{"compound": "beta-cristobalite SiO2", "space_group": "I-42d", "method": "rSCAN", "computed min. direct gap [eV]": 6.343, "lab value": "SiO2 (P42/mnm): optical gap = 8.75 eV (single crystal, 290 K, optical absorption threshold)"}
{"compound": "zinc-blende BP", "method": "DFT (PBE)", "hole eff. mass (directional harmonic avg.) [mₑ]": 0.281}
{"compound": "hexagonal MoP", "system": "at 6 GPa", "method": "DFT (PBEsol)", "DOS near E_F (about ±0.2 eV) [states/eV per atom]": 0.365, "⟨v_F⟩ [10⁵ m/s]": 6.552, "Drude plasma energy ħω_p averaged over directions [eV]": 5.698, "bare in-plane plasma frequency ω_p,ab [eV]": 5.388, "ω_p ∥ c [eV]": 6.271, "ρ × λ (directional average) [10⁻¹⁶ Ω m²]": 10.87}
{"compound": "HgCd2SSe2", "space_group": "I-4m2", "method": "PET-OMat-S (machine-learned potential)", "remark": "without LO-TO splitting", "highest Γ-point phonon frequency [1/cm]": 235}
{"compound": "rock-salt HfC", "method": "DFT (PBEsol)", "bulk modulus [GPa]": 256, "lab value": "bulk modulus = 241 GPa (298 K)"}
{"compound": "ZnBeS2", "space_group": "P-4m2", "method": "DFT (PBEsol)", "ΔE_f [eV per atom]": -0.94}
{"compound": "GaBP2", "space_group": "P-4m2", "method": "DFT (PBEsol)", "modulus of rigidity (Hill average) [GPa]": 84.03, "Young's modulus (Voigt–Reuss–Hill average) [GPa]": 203.4, "highest zone-center phonon frequency of the computed cell [1/cm]": 675.0, "ν_H": 0.211, "polycrystalline P-wave velocity [km s⁻¹]": 7.742, "polycrystalline shear wave velocity [km s⁻¹]": 4.688}
{"compound": "MgBe2N2", "space_group": "P-3m1", "system": "-0.5% uniaxial strain along [0001]", "method": "DFT (PBEsol)", "lattice parameter a [Å]": 2.951, "unit-cell edge length c [Å]": 5.055, "ρ [g cm⁻³]": 3.063, "⟨d_NN⟩ [Å]": 1.857, "shortest center-to-vertex distance in the Be coordination polyhedron [Å]": 1.770, "maximum first-shell bond length around beryllium [Å]": 1.783, "lab value": "unstrained MgBe2N2 (P-3m1): a = 2.955, c = 5.088 Å (diffraction)"}